Computed values

Compound	Symmetry	System	Functional	Result	experiment
potassium gold aluminum telluride (K$_2$AuAl$_3$Te$_6$)	Ibam, #72	-	DFT (r2SCAN)	mean atomic volume 32.4 Å^3/atom	-
cesium potassium bromide (CsK$_8$Br)	R$\bar{3}$m, #166	(01$\bar{1}$8) slab	DFT (r2SCAN)	E$_{surf}$ 0.12 J/m^2	-
WMoO6	Pc	-	r2SCAN+U	static dielectric constant 40.3	-
gallium selenide (GaSe$_2$)	I4$_1$, #80	-	DFT (r2SCAN)	G 10 GPa; elastic modulus 25 GPa	-
Sr3SnSe2S2	Cm	-	G0W0 from r2SCAN (with r2SCAN's spin-orbit coupling added)	theoretical minimum direct band gap (G0W0+SOC) 1.44 eV; theoretical offset of the smallest direct gap above the band gap in G0W0 with SOC 0.00 eV	-
technetium silicide (Tc$_5$Si$_3$)	P4/mmm, #123	-	DFT (r2SCAN)	B$_0$ 288 GPa	-
Ge2 Pt1 Rb6 S8	P$\bar{1}$, #2	-	rev-vdW-DF2	heat of formation -1.00 eV/atom	-
BaOs2As2	I4/mmm	gap: HSE06	Meep, on r2SCAN	mask-induced best-focus difference between two pitches 5.8 nm; dense-line contrast of the mask 98.0 %	-
spinel CdAl2O4	Fd-3m	-	GW (G0W0 from r2SCAN)	theoretical band gap E$_g$ 5.44 eV	-
grossite monocalcium dialuminate	-	-	DFT (r2SCAN)	mean atomic volume 12.4 Å^3/atom	volume = 12.43 Å³/atom (diffraction)
InGaSe2	P-6m2	-	r2SCAN+rVV10	mean atomic volume 27.0 Å^3/atom	-
La2MgGeO6	R-3	-	Boltzmann equation in r2SCAN	wave-like tunneling fraction of the lattice thermal conductivity at room temperature from the Boltzmann transport equation with r2SCAN 12.93 %; lattice thermal conductivity anisotropy κ$_{max}$/κ$_{min}$ at room temperature (r2SCAN) 1.4; minimum over directions of the r2SCAN lattice thermal conductivity (LTC) at room temperature 2.63 W/(m K); average frequency-normalised phonon broadening at room temperature at the r2SCAN level 2.9 %; κ$_l$,avg (300 K, phonon BTE, r2SCAN) 2.98 W/(m K)	-
copper magnesium sulfide (Cu$_3$MgS$_8$)	R$\bar{3}$, #148	-	DFT (r2SCAN)	reflectance difference between polarizations at 633 nm 3 points; imaginary part of the interband dielectric function averaged over 800–2500 nm 11.6; mean absorption cross section per unit volume of a small sphere in water at wavelengths from 700 to 1350 nm 25.0 μm² per μm³; mean absorption cross section per unit volume of a small sphere in water at wavelengths from 400 to 700 nm 7.7 μm² per μm³	-
Be2SeS	P-4m2	-	r2SCAN+rVV10	heat of formation -1.07 eV/atom	-
Fe5Co24	I-43m	(100) surface	DFT (r2SCAN)	E$_{surf}$ 2.44 J/m^2	-
ordered SnTe$_{0.5}$S$_{0.5}$	Pmn2$_1$, #31	temperature: 900, bands: hse06	Boltzmann transport with scattering in proportion to the density of states (r2SCAN's bands fitted to HSE06's, with spin-orbit coupling)	undoped Seebeck coefficient at 900 K (scattering rate proportional to the DOS) 248 μV K⁻¹	-
Rh$_3$InBi$_2$ intermetallic	P6$_3$/mcm, #193	spin-orbit: if heavy	the Boltzmann equation for a metal (r2SCAN, scaled by Ziman's formula, with PBEsol's spin-orbit correction)	Ziman resistivity ρ$_e$-ph at T = 77 K (r²SCAN plus SOC correction, if any) 6.13 μΩ-cm	-
monoclinic Gd$_2$MoO$_6$	-	-	HSE06, on the structure from r2SCAN	electronic contribution to the dielectric constant 4.21	-
RbHf2TaO7	Pnma	-	r2SCANh	theoretical band gap E$_g$ 5.76 eV	-
(SF3)(BF4)	P3m1	-	the Bethe-Salpeter equation for an X-ray absorption spectrum (on r2SCAN's bands)	S K-edge XANES first-peak cross section (BSE) 1.51 Mb	-
Cr1 H2 O4 V1	C2/m, #12	-	r2SCAN+rVV10	density ρ 3.99 g/cm3; signed distance to the hull of all other phases (positive above) 26 meV/atom; atomization energy per atom 5.12 eV/atom	-
zinc beryllium oxide (ZnBeO$_2$)	Pna2$_1$, #33	-	DFT (r2SCAN)	mean atomic volume 9.0 Å^3/atom	-
rocksalt indium monophosphide	-	spin-orbit: if heavy	linear response in r2SCAN	λ 1.12	-
uranium niobium oxide (UNbO$_5$)	C2/m, #12	-	DFT (r2SCAN)	heat of formation -3.17 eV/atom	-
As2 S2 Se1	Pmn2$_1$, #31	-	r2SCAN+rVV10	heat of formation -0.15 eV/atom	-
LiNiAsO4	Pnma	(101) surface	r2SCAN+U	E$_{surf}$ 0.82 J/m^2	-
CaFeO3	Pnma	(001) surface	DFT (r2SCAN)	E$_{surf}$ 1.05 J/m^2	-
As2 Cd1 Hg1 P2	Pc, #7	-	r2SCAN+rVV10	G 26 GPa; elastic modulus 67 GPa	-
aluminum chromium rhodium oxide (AlCr$_6$Rh$_3$O$_{24}$)	R3, #146	-	r2SCAN+U with independent particles and r2SCAN+U's gap, at long wavelengths	long-wavelength birefringence in the independent-particle approximation 0.022; independent-particle refractive index in the long-wavelength limit 2.84	-
B3 C1 Ca1	P4/mbm, #127	-	r2SCAN, from the Fermi surface	directionally averaged Drude plasma energy 3.97 eV	-
titanium vanadium nitride (TiV$_2$N$_3$)	R$\bar{3}$m, #166	(01$\bar{1}$8) slab	DFT (r2SCAN)	E$_{surf}$ 1.66 J/m^2	-
Sn$_4$Bi$_3$ intermetallic	I$\bar{4}$3d, #220	(110) slab	r2SCAN+rVV10	E$_{surf}$ 0.46 J/m^2	-